First-principles data

With DFT-PBEsol, we obtain for monoclinic SiSe₂ (No. 5) a mean atomic volume of 31.9 Å³ per atom. When SiSe2 (Ibam) is measured, the volume is 28.25 Å³/atom (diffraction).

Calculations on trigonal Hg₂Cd₄S₃Se₃ (No. 156) with MACE-MPA-0 (machine-learned potential) yield a mean atomic volume of 28.5 Å³ per atom.

Calculations on rhombohedral CrNiF₆ (No. 148) with DFT-PBEsol yield a mean atomic volume of 11.4 Å³ per atom.

With r2SCAN+rVV10, we obtain for B2 FeCo a mean atomic volume of 11.3 Å³ per atom. Measurements on it find a volume of 11.66 Å³/atom (diffraction).